Simulation summary

## Sr₅Ta₂Sb₂O₁₅ (space group P3m1, no. 156)
GAM results
remark: doubtful: it includes the strain energy of another functional's geometry
formation energy: -2.2 eV/atom

## YNbO₄ (yttrium niobate) (space group P2/c, no. 13), neutral Oᵢ, simulation box of 24 atoms
HSE06 results
calculated widest gap near the Fermi level: 5.026 eV
calculated gap between filled and empty levels: 5.026 eV
experiment: YNbO4 (C2/c): optical gap = 4.4 eV (at an unstated temperature, from Tauc plots of transmittance, on a single crystal)

## BiInTeS2 (space group Pm)
HSE06+D3(BJ) results
calculated band gap: 1.0 eV

## L10 FeNi (space group P4/mmm, no. 123), (110)-oriented surface, t_film = 5.2 Å
WC results
work function: 4.4 eV

## BaCuBi (space group P6̄m2, no. 187)
r2SCAN+SOC results
volume: 31 Å³/atom
experiment: BaCuBi (P63/mmc): volume = 30.43 Å³/atom (diffraction)

## Pt₂B (space group Fddd, no. 70), neutral V(Pt), simulation box of 24 atoms
r2SCAN-L results
density of states within about 0.4 eV of the Fermi level: 0.283 states/eV per atom

## Hf₂RuGe₂ (space group P4/mbm, no. 127), neutral V(Ru), simulation box of 30 atoms
rev-vdW-DF2 results
density of states within about 0.4 eV of the Fermi level: 0.381 states/eV per atom

## η-AuSn4 (space group Ccce), (100) surface, 6.6 Å film
r²SCAN results
remark: doubtful: the k-mesh, or the interpolation on it, may be too coarse
density of states within about 0.2 eV of the Fermi level: 0.343 states/eV per atom

## Zn₃Sb₂ (trizinc diantimonide) (space group P1̄, no. 2)
r²SCAN results
volume: 25 Å³/atom

## InGa₂Al₃P₆ (space group P3m1, no. 156), neutral Ga(P) (next to 4 Ga), simulation box of 48 atoms
OFR2 results
remark: doubtful
net spin moment of the cell: 0.188 μB
largest spin moment on one atom: 0.021 μB

## scheelite-type lutetium orthophosphate, (001)-oriented surface, t_film = 5.5 Å
WC results
remark: doubtful: it includes the strain energy of another functional's geometry
surface energy: 0.9 J/m2

## Na3Ba3PBi2 (space group P31m), neutral Na-on-Ba antisite, 27-atom cell, from the pure elements
HSE06 results
remark: doubtful: it includes the strain energy of another functional's geometry
formation energy: 2.2 eV

## Na₂AgTlF₆ (space group R3, no. 146)
HSE06 results
remark: doubtful
calculated widest gap near the Fermi level: 3.054 eV

## Cd5Se4Te (space group I-4), (100) surface, 4.9 Å film
GAM results
ionization potential: 5.4 eV

## Sr₂La₂CoTe₂O₁₂ (space group R3̄, no. 148)
r²SCAN results
remark: doubtful: two programs disagree under PBEsol
magnetic moment: 0.2 μB/atom

## Y₂C (diyttrium carbide) (space group Fd3̄m, no. 227), (001)-oriented surface, t_film = 7.7 Å
r2SCAN+SOC results
calculated band gap: 0.0 eV
experiment: bulk Y2C (R-3m): band gap = 0 eV (metallic, no gap)